{"compound": "cubic zirconium dialuminide", "space_group": "Fd-3m, no. 227", "method": "PBEsol", "volume [Å³ per atom]": 17}
{"compound": "AlB2-type HfB2", "space_group": "P6/mmm", "method": "r²SCAN+rVV10", "volume [Å³ per atom]": 10, "expt.": "volume = 9.90 Å³/atom (diffraction)"}
{"compound": "SnSbF", "space_group": "P-6m2", "system": "at 4 GPa", "method": "LDA (VWN)", "density of states within about 0.2 eV of the Fermi level [states/eV per atom]": 0.451, "mean Fermi velocity [10⁵ m/s]": 7.260}
{"compound": "LiF", "space_group": "Fm-3m", "method": "PBE+D4", "volume [Å³ per atom]": 8, "expt.": "volume = 8.17 Å³/atom (diffraction)"}